- Ir-Zn-In compound IrZn2In in #225: r²SCAN volume 15.4 Å³ per atom
- nickel tantalum oxide NiTa2O6 in #136: r²SCAN volume 11.3 Å³ per atom; vs experiment: volume = 11.33 Å³/atom (diffraction)
- magnesium manganese chromium oxide Mg2Mn3CrO8 in #2: r²SCAN volume 10.6 Å³ per atom
- CdMgN3P in #4: HSEsol volume 11.5 Å³ per atom
- sodium nickel palladium fluoride Na2NiPdF6 in #87: PBE volume 13.3 Å³ per atom
- Nb-Sn compound NbSn13 in #83: PBEsol volume 26.9 Å³ per atom
- silver gallium telluride AgGa3Te5 in #1: HSE06 volume 31.3 Å³ per atom
- La-Mn-Ga compound LaMn2Ga2 in #139: r²SCAN volume 20.4 Å³ per atom
- Ti7Fe9Al2 in P-31m: r²SCAN volume 12.3 Å³ per atom
- GaGeBr3 in R3c: vdW-DF-cx volume 31.0 Å³ per atom
- TiVB4 in Immm: r²SCAN volume 8.1 Å³ per atom
- tantalum tungsten telluride TaWTe4 in #31: r²SCAN+rVV10 volume 26.1 Å³ per atom
- I2O2Sr2Zn in #139: r²SCAN+rVV10 volume 23.3 Å³ per atom
- thallium iodide TlI3 in #62: r²SCAN+rVV10 volume 39.4 Å³ per atom
- Ti2N2IBr in Pmm2: rev-vdW-DF2 volume 19.6 Å³ per atom
- SrUO4 in Pbcm: r²SCAN volume 14.9 Å³ per atom